Computed values

GaHF2 (P4/mmm) was studied in GGA-PBE, where its ρ equals 3.539 g/cm³, its mean distance to the closest neighbouring atom equals 1.814 angstrom, its unit-cell edge length a equals 3.895 angstrom, its lattice parameter c equals 3.363 angstrom and its ⟨d⟩ from the Ga site to its 6 NNs equals 1.859 angstrom. Within DFT-LDA, Co1 Mn1 Ni2 (Pmmm) ((001)-plane biaxial strain: -0.8%) (remark: not the ground state) is found to have a magnetization M of 0.8 μ_B/atom. FeB-type ZrSi was studied in MACE-MPA-0 (machine-learned potential), where its cell volume per atom equals 18 Å³ per atom. When it is measured, the volume is 17.41 Å³/atom (diffraction). Cu6TaNbTe8 (P-42m) was studied in GGA-PBE, where its calculated minimum direct energy gap equals 1.278 eV.